DFT results

[HSE06] In2GaAlAs4 [I-4]: theoretical band gap = 1.18 eV
[HSE06, as a correction to r2SCAN+rVV10] Sn(SO₄)F₂(010) slab [P2₁/c]: ionisation energy by HSE06 = 10.89 eV, electron affinity by HSE06 at the most stable face = 6.27 eV
[r²SCAN] La4Si3O12 [I-43d]: volume = 14.5 Å³/atom
[r2SCAN+rVV10] Pd₄InAl [Pmc2₁]: energy of formation = -0.68 eV/atom
[r²SCAN] ThPaCN [P4/mmm]: volume = 17.0 Å³/atom
[r²SCAN] Y₇Ga₁₆Sb(10-11) slab [P6/mmm], alternative slab cut: surface energy = 1.03 J/m2
[r²SCAN] NbMnCo2 [Imm2]: largest atomic moment = 3.31 μB, magnetisation = 1.27 T, size of the spin polarisation at Fermi level = 8 %, lead of parallel spins over the best other order = 67 meV per magnetic atom
[r2SCAN+rVV10] AgUVO₆ [P2₁/c]: volume = 13.8 Å³/atom; vs measured: volume = 14.01 Å³/atom (diffraction)
[the study of doping limits (r2SCAN, against HSE06's band edges)] YIn₇O₁₂ [R-3]: p-type doping limit above the valence-band top = 0.97 eV, n-type doping limit below the conduction-band bottom = -1.57 eV
[r2SCAN+rVV10] Li₂Mg₂₂N₇F₂₅ [Pmm2]: net moment = 0.00 μB/atom
[r²SCAN] Ba₂Ni₂Sn₃Sb [Pmma]: density = 6.87 g/cm³, energy above competing phases = 87 meV/atom, cohesive energy = 3.79 eV/atom, states at Fermi level = 0.50 per eV per atom
[HSE06] AgBi₂TaTe₂O₁₀ [P-1]: volume = 16.9 Å³/atom
[HSE06] LuZnAsO [R-3m]: volume = 16.9 Å³/atom
[r2SCAN+rVV10] Bi3Mg2Br4 [P3]: density = 5.82 g/cm³, energy above competing phases = 35 meV/atom, cohesive energy = 3.02 eV/atom
[r²SCAN] MgPd₂Sb [I4/mmm]: shear modulus = 30 GPa, Young's modulus = 84 GPa
[HSE06] CaLaMgFeO₆ [Pc]: theoretical least direct gap = 2.64 eV
[an estimate of Ce³⁺'s light (r2SCAN+U ΔSCF and a learned potential's force constants)] Cs₂BaCaH₆ [Fm-3m]: estimated Stokes shift of Ce³⁺ = 0.31 eV, estimated width of each of Ce³⁺'s two emission bands at 300 K = 332 meV
[an optimally tuned hybrid] tetragonal Tb₂Ge₂O₇ (remark: 4f levels left out): theoretical band gap = 6.87 eV
[r2SCAN+rVV10, against HSE06's band edges] HgCd₃Te₄ [I-42m], point defect Hᵢ: defect's deepest level, from the nearer band edge = 0.11 eV, defect's donor level, below the conduction-band bottom = 0.11 eV, defect's acceptor level, above the valence-band top = 1.04 eV, formation energy of interstitial H⁺ at the valence-band top = 1.13 eV
[HSE06] MgAl₂Se₄ [R-3m]: theoretical band gap = 2.09 eV
[r²SCAN] MnCo₅Pt₄(100) slab [Cmcm]: surface energy = 2.04 J/m2
[G₀W₀@r2SCAN (with r2SCAN's spin-orbit coupling added)] Ac₃BiS₃ [P2₁3]: theoretical least direct gap by G0W0 with spin-orbit coupling = 1.66 eV, theoretical excess of the least direct gap over the band gap by G0W0 with spin-orbit coupling = 0.00 eV
[r2SCAN+rVV10] AgBeGaTe₃ [Cc]: density = 5.78 g/cm³, energy above competing phases = 26 meV/atom, cohesive energy = 3.26 eV/atom
[r²SCAN] ScNi₄Si [Cmmm]: mean energy of a set of vacancies = 1.69 eV